Calculated properties

Formula  Space group  Case  Functional  Remark  Result  measured
TaFePt2  I4/mmm  -  MACE-MPA-0 (machine-learned potential)  -  bulk modulus 250 GPa  -
La2Pd6Al  R-3m  (10-11) surface, 9.6 Å film  GGA-PBEsol  -  work function 3.85 eV  -
W3SeO12  R-3  -  r2SCAN meta-GGA  doubtful  hole mass (harmonic mean over directions) 3.583 m_e  -
BaCaAsF  P4/nmm  (101) slab, 8.4 Å thick film  PBEsol+D3(BJ)  doubtful: it includes the strain energy of another functional's geometry  surface energy 0.76 J/m²  -
NaMg2AlS4  I-42m  (100) slab, 6.0 Å thick film  r²SCAN+rVV10  -  surface energy 0.84 J/m²  -
NaBiTi2O6  P4mm  Si substituting for Bi, 1 in 4  GGA-PBEsol  doubtful: the cell isn't fully relaxed  calculated widest gap near the Fermi level 2.805 eV; calculated gap between filled and empty levels 0.000 eV  undoped NaBiTi2O6 (alloy, R3c): band gap = 3.26 eV (diffuse reflectance)
Fe2Ru3CoAl6  Amm2  -  PET-OMat-S (machine-learned potential)  -  energy of formation -0.53 eV per atom  -
TiRuIrSn  I-4m2  neutral Ir-on-Ru antisite, 32-atom cell  HSE06 hybrid DFT  -  density of states within about 0.4 eV of the Fermi level 0.245 states/eV per atom  -
B20 CoSi  P213  substitutional silver impurity at the silicon site (AgSi), substituted fraction x = 1/16  r²SCAN+rVV10  -  substitution energy 3.18 eV  -
ZrRhAs  P-62m  (10-10) slab, 22.9 Å thick film  HSE06 hybrid DFT  doubtful: it includes the strain energy of another functional's geometry  surface energy 2.10 J/m²  -
Cu2CdGeSTe3  Cm  -  HSE06 hybrid DFT  -  volume 26.5 Å³ per atom  -
CaPtAl2  R3m  (11-20) surface, 4.3 Å film  r²SCAN+SOC  doubtful: it includes the strain energy of another functional's geometry  surface energy 1.20 J/m²  -